Benchmark for rock-salt LaS (Fm-3m)

Debye temperature. Calculations give 311 K with WC, 311 K with r²SCAN+rVV10, 311 K with PBE+D3(BJ), 266.6 K with PET-OMat-S (machine-learned potential), 316.6 K with DFT-LDA, 312.4 K with AM05, 318.4 K with PET-MAD-S 1.6 (machine-learned potential), 311.3 K with HSE06 hybrid DFT, 299.8 K with MACE-MPA-0 (machine-learned potential), 208.7 K with CHGNet 0.3.0 (machine-learned potential), 301.4 K with PW91, 311.3 K with r2SCAN meta-GGA, 304.1 K with DFT (PBE) and 313.2 K with DFT (PBEsol). Measurements give 276 K (calorimetric, low-temperature specific heat).

Lattice constant a. Calculations give 5.812 Å with HSEsol, 5.968 Å with LAK, 5.859 Å with r²SCAN+D3, 5.841 Å with vdW-DF3-opt2, 5.818 Å with PBE+D3, 6.038 Å with vdW-DF2, 5.866 Å with r²SCAN+rVV10, 5.768 Å with DFT-LDA, 5.859 Å with PBE0, 5.805 Å with DFT (PBEsol), 5.863 Å with revTPSS, 5.889 Å with r2SCAN meta-GGA, 5.878 Å with DFT (PBE) and 5.859 Å with HSE06 hybrid DFT. In the lab it is 5.857 Å (rocksalt, powder XRD), 5.852 Å (fcc), 5.854 Å and 5.855 Å.

Formation energy. Calculations give -2.169 eV/atom with DFT (PBE), -2.281 eV/atom with vdW-DF-cx, -2.451 eV/atom with PET-MAD-S 1.6 (machine-learned potential), -2.435 eV/atom with optB88-vdW, -2.075 eV/atom with RPBE, -2.093 eV/atom with revPBE, -2.27 eV/atom with PBE+D3, -2.28 eV/atom with rev-vdW-DF2, -2.418 eV/atom with PET-MAD (a learned potential that was trained on r²SCAN), at its own relaxed structure and not DFT's, -2.355 eV/atom with HSE06 hybrid DFT, -2.244 eV/atom with DFT (PBEsol), -2.293 eV/atom with DFT-LDA, -2.435 eV/atom with r2SCAN meta-GGA and -2.363 eV/atom with PBE0. Measurements give -456 kJ/mol, or -2.363 eV/atom (formation enthalpy, 298 K).

Cohesive energy. Calculations give 6.12 eV/atom with r²SCAN+rVV10, 5.82 eV/atom with DFT (PBE) and 5.88 eV/atom with r2SCAN meta-GGA. In the lab it is 281 kcal/mol, or 6.093 eV per atom (298 K) and 281.16 kcal/mol, or 6.0961 eV per atom.